First-principles data

When Mn2OSe (space group I-42d) is calculated with DFT (LDA) (remark: not the ground state), the magnetic moment is 2.40 μB/atom. We ran v2-sregTM on orthorhombic CoPdAgIn (space group Pmmm) (shear strain of +3% between the [001] and [010] directions) and found that its magnetic moment is 0.40 μB/atom. When cubic FeIr₇ (space group Fm3̄m) (at p = 20 GPa) is calculated with r2SCAN+SOC (remark: not the ground state), the magnetic moment is 0.54 μB/atom. When tetragonal FeO₂ (space group P4₂nm) (-0.8% uniaxial deformation along [100]) is calculated with DFT-PBEsol, the magnetic moment is 0.00 μB/atom. When epsilon-Co₃N is calculated with PBEsol+SOC, the magnetic moment is 0.67 μB/atom. When L12 Ni₃Pd (space group Pm3̄m) is calculated with r2SCAN+SOC, the magnetic moment is 0.67 μB/atom. Experimentally, Ni0.75Pd0.25 (alloy, Fm-3m) has a saturation moment per atom of 0.59 μB. We ran rev-vdW-DF2 on Fe2CuPt (space group P4/mmm) and found that its magnetic moment is 1.51 μB/atom. We ran r2SCAN+rVV10 on rhombohedral MnSiO₃ (space group R3̄) (+1.6% equibiaxial strain in (0001)) and found that its magnetic moment is 0.00 μB/atom. When tetragonal Ti₅Co (space group P4/mmm) is calculated with revTPSS, the magnetic moment is 0.06 μB/atom. When orthorhombic VRuPtAu (space group Pmmm) (+1.5% equibiaxial strain in (100)) is calculated with DFT-PBEsol, the magnetic moment is 0.11 μB/atom. When tetragonal MgTi₂Sn (space group P4/mmm) (lattice fixed to that of MgSc₂Sn) is calculated with DFT-r2SCAN (remark: doubtful: the run may have ended in a false, metastable or unconverged electronic or spin state), the magnetic moment is 0.01 μB/atom. We ran WC on CoNi3S4 (space group P-43m) and found that its magnetic moment is 0.15 μB/atom. We ran OFR2 on ErMnCo4 (space group F-43m) and found that its magnetic moment is 2.08 μB/atom. We ran r2SCAN+rVV10 on trigonal Co₂AgAl (space group P3m1) (uniaxial ε_[11̄00] = +2%, ε⊥ = 0) and found that its magnetic moment is 0.92 μB/atom. We ran DFT-HSE06 on orthorhombic Lu₂MnCo₂ (space group Immm) (remark: doubtful: it relaxed to a cell whose proportions differ from the given one's by over 8%) and found that its magnetic moment is 1.35 μB/atom. When cubic Mg₃MnO₄ (space group Pm3̄m) is calculated with PBEsol+SOC, the magnetic moment is 0.00 μB/atom. We ran rMGGAC on cubic Co₂ZnSn (space group Fm3̄m) (remark: doubtful: the run may have ended in a false, metastable or unconverged electronic or spin state) and found that its magnetic moment is 0.27 μB/atom. When hexagonal VFeSb (space group P6₃/mmc) is calculated with HISS (remark: doubtful), the magnetic moment is 1.33 μB/atom. When tetragonal CrPb₂ (space group I4/mmm) is calculated with r2SCAN+SOC (remark: not the ground state), the magnetic moment is 1.37 μB/atom. We ran DFT-PBEsol on NiLi7 (space group Fm-3m) (on the lattice of NiAg7) and found that its magnetic moment is 0.00 μB/atom. When Fe2CoPd2Ni (space group P4mm) is calculated with DFT-r2SCAN, the magnetic moment is 1.58 μB/atom. When half-Heusler ErPdBi is calculated with DFT-HSE06, the magnetic moment is 1.00 μB/atom. When monoclinic Na₂AuCoO₄ (space group Pm) is calculated with DFT-HSE06, the magnetic moment is 0.00 μB/atom. When tetragonal Ni₂Au (space group I4/mmm) is calculated with AM05, the magnetic moment is 0.35 μB/atom. We ran DFT-PBEsol on Ca2Mn4PbGe3 (space group Amm2) (on the lattice of Ba2Mn4PbGe3) and found that its magnetic moment is 0.92 μB/atom. We ran PBEsol+U on orthorhombic MgNiO₂ (space group Pmmm) (-1.5% uniaxial deformation along [001]) and found that its magnetic moment is 0.00 μB/atom. We ran DFT-HSE06 on cubic Mo₃WO₈ (space group Pm3̄m) (remark: doubtful: the cells may be in different spin or electronic states, so their differences needn't come from the stated change) and found that its magnetic moment is 0.33 μB/atom. We ran DFT-r2SCAN on orthorhombic WRuCoPt (space group Pmmm) and found that its magnetic moment is 0.31 μB/atom. When 1T-MnSe₂ (space group P3̄m1) (+2.25% equibiaxial strain in (0001)) is calculated with r2SCAN+rVV10+SOC, the magnetic moment is 1.02 μB/atom. In experiments on MnSe2 (P-3m1), the saturation moment per atom is 1.3 μB (monolayer, film, approximate, MBE-grown on GaSe-seeded GaAs). We ran LAK on cubic TiFeCoSi (space group F4̄3m) ((001) plane strained biaxially by +1.5%, remaining dimensions unchanged) (remark: doubtful) and found that its magnetic moment is 0.25 μB/atom. Measurements on unstrained TiFeCoSi (F-43m) find a saturation moment per atom of 0.3108 μB (magnetometry). When tetragonal MnCo₅Pd₂ (space group I4/mmm) is calculated with DFT-PBEsol, the magnetic moment is 1.55 μB/atom. When orthorhombic Ta₂MnVPt₄ (space group Cmmm) is calculated with PBEsol+SOC, the magnetic moment is 0.28 μB/atom.